Computed values

Sr2Ru4Ge2AsP in Amm2 / DFT-HSE06 / heat of formation: -0.79 eV atom⁻¹
NbNi in P4/nmm / DFT-HSE06 / heat of formation: -0.14 eV atom⁻¹ [measured: Nb6.5Ni6.5 (alloy, R-3m): formation enthalpy -293.8 kJ/mol, or -0.2342 eV/atom (calorimetry)]
InGaAsSb in R3m / DFT (LDA) (remark: doubtful: it includes the strain energy of another functional's geometry) / heat of formation: -0.13 eV atom⁻¹
Ca2CdO3 in P-3m1 / RPA@r2SCAN / heat of formation: -2.59 eV atom⁻¹